First-principles data

Compound; Symmetry; Case; Theory; Remark; Result; measured
Ga2 Ir2 Mg1; P4/mbm, #127; at 6 GPa; HSE; -; calculated E_g 0.00 eV; -
TeI4; I41/amd; -; r2SCAN+D3(BJ); -; m_h* (harmonic average over directions) 1.485 m_0; -
Po1 Zr1; P63/mmc, #194; -; PET-MAD-S 1.6 (machine-learned potential); -; mean atomic volume 26.7 Å3/atom; volume = 24.30 Å³/atom (diffraction)
B1 Ga1 N2; C2/m, #12; -; r2SCAN+rVV10; -; ⟨d⟩ from the Ga site to its 3 NNs 1.805 Å; -
Mg1 O4 Sr3; Pm-3m, #221; -; DFT-LDA; -; mean atomic volume 14.9 Å3/atom; -
α-CF4; C2/c, #15; +0.5% biaxial strain in the (001) plane; HSE06+D3; -; "largest C–ligand distance in the first coordination shell 1.326 Å; lattice strain Δd/d_0 of the (001) planes -0.303 %"; -
CaYIr2Ga; Imm2; -; r²SCAN; -; "length of lattice vector a 4.040 Å; b-axis length 5.772 Å; c 8.645 Å; ρ 9.608 g/cm^3; mean nearest-neighbour distance 2.715 Å"; -
Co4 Ge2 Nb3 Si2; Immm, #71; -; HSE; -; near-Fermi-level density of states (DOS, window half-width ≈ 0.4 eV) 0.340 states/eV per atom; -
In5 Te6; C2/m, #12; -1.5% biaxial strain in the (010) plane; r²SCAN; -; "length of lattice vector a 7.373 Å; b-axis length 13.09 Å; c 7.394 Å; ρ 6.618 g/cm^3; mean nearest-neighbour distance 2.998 Å; minimum first-shell distance around Te 2.990 Å"; -
anhydrous copper nitroprusside (FeCuC5N6O); -; -; DD-RSH-CAM; -; "largest single-site spin moment (m_max) 1.317 μ_B; optical transition energy (median) 12.51 eV"; -
Ga2 S1 Se1; P2/m, #10; +1% uniaxial strain along [010]; GGA-PBEsol; -; mean atomic volume 21.1 Å3/atom; -
Ag2SiSe3; Cc; -; mBJ; -; m_h* (harmonic average over directions) 1.357 m_0; -
Pb1 Te2 Zn1; P3m1, #156; -; B1WC; -; calculated E_g 1.26 eV; -
Li4 S4 Zr1; I-42m, #121; -; PET-OMAD-S (machine-learned potential); -; "G_H 7.85 GPa; VRH Young's modulus 21.33 GPa; C11 59.07 GPa; C12 12.80 GPa; C13 18.87 GPa; C33 24.99 GPa"; -
Hf2 Ru1 Ti1; P4/mmm, #123; -; OFR2; -; calculated E_g 0.00 eV; -
Ba2 Mg3 O2 Sb2; I4/mmm, #139; on the lattice of Ba2Mn3Sb2O2; GW (G0W0@r2SCAN); -; calculated minimum vertical band gap 1.730 eV; -
Na3SbF6; R3; -; HSE06+BSE; -; "E_B of the lowest-lying direct exciton 1.801 eV; lowest optically allowed excitonic transition energy 3.792 eV; refractive index at λ = 589 nm from the Bethe–Salpeter equation 1.698"; -
Co3 Ni2; P4/mmm, #123; -; r2SCAN+rVV10; -; "near-Fermi-level density of states (DOS, window half-width ≈ 0.2 eV) 0.752 states/eV per atom; spin polarisation in the vicinity of the Fermi level -62.13 %; largest single-site spin moment (m_max) 1.988 μ_B"; -
As1 Sb1; Imm2, #44; -; DFT-LDA; -; calculated E_g 0.00 eV; As1 Sb1 (R3m): band gap = 0 eV (metallic, no gap)
Cd1 Mn3 Se2 Te2; R3m, #160; at 1.5 GPa; HSE; not the ground state; mean atomic volume 29.3 Å3/atom; -
Mg1 Pb2 Sn2 Te5; R-3m, #166; -; r²SCAN; -; mean atomic volume 32.2 Å3/atom; -
Ta2AuAg; Pmma; -; GGA-PBEsol; -; E_form 0.07 eV/atom; -
C12 Cl8 N4 O2; C2/m, #12; -; rVV10; -; mean atomic volume 15.5 Å3/atom; -
wurtzite AlSb; P63mc; -; r²SCAN; -; "polycrystalline P-wave velocity 4.844 km s⁻¹; polycrystalline transverse sound velocity 2.756 km s⁻¹; θ_D from the mean sound velocity 295.0 K"; AlSb (F-43m): longitudinal speed of sound = 4.91 km/s, transverse speed of sound = 2.84 km/s, Debye temperature = 292 K (referred to 0 K)
Bi2 K2 Rb2 Zn1; R-3m, #166; -; GGA-PBEsol; -; mean atomic volume 45.3 Å3/atom; -
Al1 C3 Cr2 Ta2; P63/mmc, #194; -; GGA-PBEsol; -; E_form -0.43 eV/atom; -
Mo1 Pd3 Si5; P3m1, #156; -; GGA-PBEsol; -; calculated E_g 0.00 eV; -
As2 Ga3 N1; I-4m2, #119; +0.8% biaxial strain in the (001) plane; HSE; -; calculated E_g 0.33 eV; -
Ca2 N2 Ni1; I4/mmm, #139; +1.2% shear strain between [001] and [110]; AM05; -; magnetization M 0.00 μB per atom; -
BaPd2O3; Cmmm; -; GGA-PBEsol; -; "ρ 6.984 g/cm^3; mean nearest-neighbour distance 2.132 Å; length of lattice vector a 4.015 Å; b-axis length 12.47 Å; c 3.781 Å; ⟨d⟩ from the Pd site to its 4 NNs 2.014 Å"; -
Br6 Cs2 K1 Y1; Fm-3m, #225; +1.2% biaxial strain in the (001) plane; GW (G0W0@HSE06); -; calculated E_g 6.93 eV; -
Cd1 Ta1; Cmme, #67; -; MACE-MPA-0 (machine-learned potential); -; lowest zone-centre optic mode frequency (negative when imaginary) 25.58 cm⁻¹; -